Calculated properties

With PBE+D3(BJ), we obtain for fluorite-type SrCl₂ (started as fluorite) an enthalpy of formation of -2.65 eV per atom. Measurements on SrCl2 (Fm-3m) find a formation enthalpy of -828.4 kJ/mol, or -2.862 eV/atom (298 K).
With HSE06@PBE, we obtain for wurtzite ZnS [P63mc] a calculated lowest direct bandgap of 3.485 eV. When ZnS (P63mc) is measured, the band gap is 3.91 eV (2H, 2 K, gap at Gamma).
Calculations on PtZrCo₆Ge₅ [P-6m2] with DFT (PBEsol) yield a crystal density of 9.890 g/cm3, an average nearest-neighbor distance ⟨d_NN⟩ of 2.443 Å, an a-axis length of 4.950 Å, a cell parameter along the c axis of 7.938 Å and a mean bond length between the Pt site and its 6 nearest neighbours of 2.524 Å.
With PET-OMAD-S (machine-learned potential), we obtain for Bi [Pm-3m] (at 10 GPa) a volume of 28.9 Å³ per atom. Experimentally, Bi (R-3m) at ambient pressure has a volume of 35.38 Å³/atom (diffraction).